{"compound": "W2RhCo", "space_group": "I4/mmm", "method": "HSE06", "DOS within ~0.4 eV of EF [states/eV per atom]": 0.384}
{"compound": "CaLaGaS4", "space_group": "P2_1/m", "method": "PBEsol", "hole conductivity effective mass (directional harmonic mean) [m_0]": 0.532}
{"compound": "RbScCr2O8", "space_group": "C2/m", "system": "neutral Cr self-interstitial, 36-atom supercell, elemental reference states", "method": "r2SCAN+rVV10", "remark": "doubtful: it includes the strain energy of another functional's geometry", "formation energy [eV]": -0.78}
{"compound": "WCo2Pt", "space_group": "I-4m2", "system": "(100) surface, 3.7 Å film", "method": "PBEsol", "magnetization M [μB/atom]": 0.44}
{"compound": "Mo2GaB", "space_group": "P6_3/mmc", "method": "mBEEF", "DOS within ~0.4 eV of EF [states/eV per atom]": 0.440}
{"compound": "ZrScAl6", "space_group": "Fm-3m", "method": "LDA", "theoretical bandgap energy [eV]": 0.00}
{"compound": "Y2RuPt3Ga4", "space_group": "P-4m2", "method": "r²SCAN", "DOS within ~0.4 eV of EF [states/eV per atom]": 0.477}
{"compound": "Pt2Zn3Sn2", "space_group": "P6_3/mmc", "system": "neutral Zn self-interstitial, 42 atoms/cell", "method": "PBEsol", "DOS within ~0.4 eV of EF [states/eV per atom]": 0.257}
{"compound": "alpha-ZrI2", "space_group": "P21/m", "method": "HSE06+D3", "volume [Å³/atom]": 32.4, "experimental value": "volume 31.61 Å³/atom (diffraction)"}
{"compound": "Ca3Cu2Al7", "space_group": "C2/m", "system": "Ag substitutional on Cu, 1 in every 6 substituted", "method": "LDA", "remark": "doubtful: it includes the strain energy of another functional's geometry", "ΔE_sub [eV]": 0.09}
{"compound": "AuSn5Sb4", "space_group": "I4/mmm", "system": "(100) surface, 4.2 Å film", "method": "HSE06", "remark": "doubtful", "DOS within ~0.2 eV of EF [states/eV per atom]": 0.380}
{"compound": "SrIrCuO5", "space_group": "C2/c", "system": "(110) face, 10.1-Å-thick slab", "method": "PBEsol", "DOS within ~0.2 eV of EF [states/eV per atom]": 0.698, "largest on-site spin moment [μ_B]": 0.000}
{"compound": "Au3In3Sn", "space_group": "R-3", "system": "(0001) face, 11.3-Å-thick slab", "method": "HSE06", "theoretical bandgap energy [eV]": 0.00}
{"compound": "LiSnBr3", "system": "neutral vacant Li site in a sheet, 20 atoms/cell", "method": "r2SCAN+D3(BJ)", "remark": "doubtful", "ionization potential (IP) [eV]": 6.00}
{"compound": "MoWSe6", "space_group": "Amm2", "method": "BEEF-vdW", "volume [Å³/atom]": 26.6}
{"compound": "Cd3HgTe4", "space_group": "P3m1", "method": "LDA", "remark": "doubtful: the gap is so narrow that the bands may be crossed or inverted", "theoretical minimum direct energy gap [eV]": 0.017, "experimental value": "Cd0.75Hg0.25Te (alloy, F-43m): optical gap 1.03 eV (film, electrodeposited, annealed at 300 C, optical absorption)"}
{"compound": "LaRu2Sb2", "space_group": "Cmme", "system": "Pt substitutional on Ru (5-fold site), 1 in every 12 substituted", "method": "HSE06", "ΔE_sub [eV]": -1.36}
{"compound": "TiSn2PtS8", "space_group": "P2/m", "system": "neutral vacant S site (next to 2 Sn and 1 Ti), 24 atoms/cell", "method": "rev-vdW-DF2", "DOS within ~0.4 eV of EF [states/eV per atom]": 0.155}
{"compound": "SrCaZnP2", "space_group": "Cmc21", "method": "rev-vdW-DF2", "remark": "doubtful: it includes the strain energy of another functional's geometry", "E_form [eV atom⁻¹]": -1.05}
{"compound": "Sb6Se4S2Te3", "space_group": "P-1", "method": "PET-OMat-S+D3(BJ) (machine-learned potential)", "remark": "doubtful: it relaxed to a cell whose proportions differ from the given one's by over 8%", "E_form [eV atom⁻¹]": -0.20}
{"compound": "SbAsSSe2", "space_group": "Cm", "method": "LDA", "remark": "doubtful: it includes the strain energy of another functional's geometry", "ΔH_mix relative to Sb2SSe2 (R-3m) and As2SSe2 (R-3m) [meV per atom]": 18.56}
{"compound": "MnFeGa12", "space_group": "Amm2", "system": "neutral vacant Ga site (next to 1 Fe, 9 Ga and 1 Mn), 28 atoms/cell", "method": "r²SCAN", "maximum displacement of a host atom from its unrelaxed position [Å]": 2.598}
{"compound": "CrPdAs", "space_group": "Pnma", "method": "r2SCAN-L", "magnetization M [μB/atom]": 1.03}
{"compound": "Hf2TaCo4Ge2Si2", "space_group": "Imm2", "method": "r2SCAN+rVV10", "DOS within ~0.4 eV of EF [states/eV per atom]": 0.553}
{"compound": "In3GaAl2N3AsP2", "space_group": "P1", "method": "HSE06", "remark": "doubtful: it includes the strain energy of another functional's geometry", "E_form [eV atom⁻¹]": -0.19}
{"compound": "GaAlPAs", "space_group": "Pmm2", "system": "Cd substitutional on Al, 1 in every 8 substituted", "method": "LDA", "theoretical largest gap near EF [eV]": 1.007, "theoretical occupied-unoccupied gap [eV]": 0.000}
{"compound": "Sc3CuZn3Si2", "space_group": "P31m", "system": "In substitutional on Si, 1 in every 6 substituted", "method": "PBEsol", "ΔE_sub [eV]": 1.39}
{"compound": "Cu3PSe4", "space_group": "P-43m", "method": "HSE12s", "DOS within ~0.4 eV of EF [states/eV per atom]": 0.152}
{"compound": "Y3Sc3In2N8", "space_group": "Pm", "system": "neutral Sc self-interstitial, 32-atom supercell, elemental reference states", "method": "SOGGA11", "remark": "doubtful: it includes the strain energy of another functional's geometry", "formation energy [eV]": 5.71}
{"compound": "LaZn2Ga2", "space_group": "Fmmm", "method": "r²SCAN", "volume [Å³/atom]": 19.5}
{"compound": "Pt5Cu4", "space_group": "I4/mmm", "system": "(100) face, 8.1-Å-thick slab", "method": "LDA", "theoretical bandgap energy [eV]": 0.00}
{"compound": "ScTe2", "space_group": "Immm", "system": "(100) surface, 11.7 Å film", "method": "HSE06", "remark": "doubtful", "DOS within ~0.2 eV of EF [states/eV per atom]": 0.320}